crystal	symmetry	case	experiment	method	remark	valence band maximum below the vacuum level [eV]
SiSn	Imm2	(100) surface, 8.4 Å film, hydrogen-capped	-	r2SCAN meta-GGA	-	4.68
TaSiC<sub>2</sub>	#160	(11-20) face, film thickness 6.4 Å	-	GGA-PBE	-	4.30
Sn<sub>3</sub>S<sub>4</sub>Se<sub>2</sub>	#12	freestanding sheet, 2L	-	vdW-DF-C09	-	6.29
KNaTe (potassium sodium telluride)	#62	(001) face, film thickness 14.1 Å	-	BLYP	-	2.95
AlP (aluminum phosphide)	-	slab model of the (110) surface, ≈10 Å thick, P → As substitution at the outermost P sites	-	HSE06@PBE	-	5.91
MoTe<sub>2</sub> (molybdenum telluride)	-	freestanding sheet	-	GGA-PBEsol	-	4.93
diamond (C)	-	(111) face, 14.4 Å thick hydrogen-passivated film	-	PBE0@PBE	-	4.39
beta-Si<sub>3</sub>N<sub>4</sub>	#176	(0001) face, film thickness 7.3 Å	-	WC	-	5.79
Sn4Se5S3	Cm	sheet, 3 layers	-	r2SCAN+D3(BJ)	doubtful	6.31
4H-SnS<sub>2</sub>	#186	freestanding sheet, 4L	SnS2 (P-3m1): ionisation energy 6.44 eV (single crystal, 300 K, slight surface contamination, possible band bending, XPS)	r2SCAN+D3(BJ)	-	6.92
GeCrTe3	-	sheet	-	HSE06 hybrid DFT	-	5.33
Al<sub>2</sub>In<sub>2</sub>N<sub>3</sub>P	#8	(010) face, film thickness 3.5 Å	-	RPBE+D3	-	5.53
AlBN2	P3m1	(11-20) surface, 7.1 Å film	-	WC	-	5.02
GeSb2Te4	-	sheet	-	MS2	doubtful	4.63
CeO2	I41/amd	(100) surface, 4.2 Å film	CeO2 (Fm-3m): ionisation energy 7.6 eV (film, (100) face, photoelectron spectroscopy)	revPBE+D3(BJ)	-	5.24
CdI2-type GeI2	P-3m1	sheet, 4 layers	-	PBE0@PBE	-	6.50
gamma-SnF2	P41212	(001) surface, 8.2 Å film	-	GGA-PBE	-	5.51
Al<sub>6</sub>Te<sub>2</sub>SSe<sub>3</sub>	-	freestanding sheet	-	GGA-PBEsol	doubtful	5.69
β-AlGaO<sub>3</sub>	#12	(100) face, film thickness 11.9 Å	-	r2SCAN meta-GGA	-	7.43
2H-WSSe	-	freestanding sheet, 1L	-	HSE06@PBE	doubtful	5.23
ordered Sc<sub>0.5</sub>In<sub>0.5</sub>N	#166	(11-20) face, film thickness 14.8 Å	-	r2SCAN meta-GGA	-	4.30
Bi2Sb2Se3Te3	Cm	sheet, 2 layers	-	r2SCAN+rVV10	doubtful	5.68
AlAs (aluminum arsenide)	-	slab model of the (10-10) surface, approximately 14 Å thick	-	DFT-LDA	-	5.41
orthorhombic GeSe	-	freestanding sheet, 1L	GeSe (orthorhombic (GeS-type, Pnma)): ionisation energy 5.47 eV (photoemission)	r2SCAN+rVV10	-	4.60